Computed values

Calculations on BaBeTe2 (P3m1) with PET-OMat-S+D3(BJ) (machine-learned potential) (remark: without LO-TO splitting) yield a highest Γ-point phonon frequency of 427 cm^-1.
Calculations on K2MnS2 (Ibam) (-0.8% uniaxial strain along [100]) with PBEsol yield a volume per atom of 26.2 Å^3/atom. In the lab, unstrained K2MnS2 (Ibam) shows a volume of 27.06 Å³/atom (diffraction).
Calculations on Sn4GeS5Se5 (P3m1) (-4.5% biaxial strain in the (0001) plane) with PBE+D3(BJ) yield a unit-cell parameter a of 3.538 Å, a lattice parameter c of 30.50 Å, a mass density of 5.537 g/cm³, a mean distance to the closest neighbouring atom of 2.571 Å, a smallest first-neighbour distance of sulfur of 2.459 Å and a maximum first-shell S–neighbour separation r_max of 2.555 Å.
Calculations on Zr2CuSe4 (Fd-3m) with PET-OMAD-S (machine-learned potential) yield a G_VRH of 17.71 GPa, an isotropic Young's modulus in the Voigt–Reuss–Hill (VRH) scheme of 49.56 GPa, an elastic tensor component C11 of 108.6 GPa, an elastic tensor component C12 of 68.27 GPa and an elastic tensor component C44 of 16.24 GPa.
With PBE, we obtain for an ultrathin sheet of MnBi2Se4 an EA of 4.66 eV.
With PBE+D3(BJ), we obtain for AlPSe4 (I222) a mass density of 3.876 g/cm³, a mean distance to the closest neighbouring atom of 2.266 Å, a unit-cell parameter a of 5.836 Å, a lattice parameter b of 5.949 Å, a lattice parameter c of 9.227 Å and an average distance from the Se site to its 2 nearest neighbors of 2.322 Å.
Calculations on NaAuH2O2 (Pm) (at 12 GPa) with PBEsol (remark: doubtful: the cell's symmetry or starting geometry may have kept it from a lower structure) yield a DOS near EF (about ±0.2 eV) of 0.089 states/eV per atom.
Calculations on LuIn2Ga (P4/mmm) with RPBE yield a heat of formation of -0.32 eV atom⁻¹.
With LDA, we obtain for AlBN2 (P-6m2) (remark: doubtful) a hole effective mass (harmonic mean over directions) of 1.805 m_0.
With BLYP, we obtain for AgInOS (R3m) a volume per atom of 18.3 Å^3/atom.
Calculations on Pt5Al3 (Pbam) (+1.2% biaxial strain in the (001) plane) with PET-OMat-S (machine-learned potential) yield a strain-induced change in total energy of 2.734 meV atom⁻¹ and a direction-averaged in-plane stress σip (positive for tension) of 2.447 GPa.
Calculations on KSn2Cl5 (I4/mcm) (at 2 GPa) with r²SCAN yield a volume per atom of 25.5 Å^3/atom.
Calculations on an ultrathin sheet of TaMoS4 (on the lattice of TaMoSe4) with PBE yield a DOS near EF (about ±0.2 eV) of 0.397 states/eV per atom.
With PBEsol, we obtain for Mo4FeSe8 (F-43m) a volume per atom of 19.9 Å^3/atom.
Calculations on ZrSnS4 (P2/m) with HSE06 yield a calculated smallest valence-to-conduction band gap at the same k-point of 1.299 eV.
With MACE-MPA-0 (machine-learned potential), we obtain for MnCoPtNi (Imma) (-2% biaxial strain in the (001) plane) a strain-induced change in total energy of 14.31 meV atom⁻¹ and a direction-averaged in-plane stress σip (positive for tension) of -9.113 GPa.
Calculations on GaAlAsSb (R3m) (+1% biaxial strain in the (0001) plane) with PBE+D3(BJ) yield a volume per atom of 26.6 Å^3/atom.
With LDA, we obtain for Al2SeS (P-3m1) (on the lattice of Ga2SeS) (remark: without LO-TO splitting) a highest Γ-point phonon frequency of 479 cm^-1.
With PET-MAD-S 1.6 (machine-learned potential), we obtain for In3GaN4 (P63mc) a volume per atom of 14.4 Å^3/atom.
With Tersoff (force field), we obtain for GeSi3 (P-6m2) (+0.75% biaxial strain in the (11-20) plane) a strain-induced change in total energy of 1.349 meV atom⁻¹ and a direction-averaged in-plane stress σip (positive for tension) of 1.381 GPa.
Calculations on face-centered cubic Ru with PBEsol yield a volume per atom of 13.4 Å^3/atom. Experimentally, Ru (P63/mmc) has a volume of 13.55 Å³/atom (diffraction).
With PET-MAD-S 1.6 (machine-learned potential), we obtain for AgCuPdSb (F-43m) a volume per atom of 16.9 Å^3/atom.
Calculations on Ti2WRu3 (Cmmm) with PBE yield a unit-cell parameter a of 4.405 Å, a lattice parameter b of 13.23 Å, a lattice parameter c of 3.044 Å, a mass density of 10.91 g/cm³, a mean distance to the closest neighbouring atom of 2.666 Å and a smallest first-neighbour distance of titanium of 2.663 Å.
Calculations on Heusler MnCo2Ge with PBEsol yield a DOS near EF (about ±0.2 eV) of 0.335 states/eV per atom, a Fermi-surface average of vF of 4.919 10⁵ m/s, a spin polarization ratio near the Fermi energy of 95.42 % and a highest spin moment of any atom of 2.988 μB. Experimentally, it has an ordered moment of 3.6 μB (L21, for Mn).